Within vdW-DF2, MgZr<sub>2</sub>N [R3m, no. 160] is found to have a volume of 19 Å³ per atom.
As measured, In0.5Al0.5P (zincblende random alloy, F-43m) has a smallest direct gap of 2.6 eV (film, low-temperature optical absorption). Within revTPSS, InAlP<sub>2</sub> [P-4m2, no. 115] is found to have a calculated smallest direct gap of 1.434 eV.
Within r²SCAN+D3(BJ)-ATM, PF<sub>3</sub> [Ama2, no. 40] (at p = 1 GPa) is found to have a calculated band gap of 6.1 eV.
Within PET-OMat-S (machine-learned potential), ScPdAs [Pnma, no. 62] is found to have a shear modulus (Hill average) of 54.45 GPa, a Young's modulus (Hill average) of 141.8 GPa, a highest zone-centre vibration of the computed cell of 264.1 cm⁻¹, a Poisson's ratio (Hill average) of 0.302, a longitudinal speed of sound in a polycrystal of 5.151 km/s and a transverse speed of sound in a polycrystal of 2.744 km/s.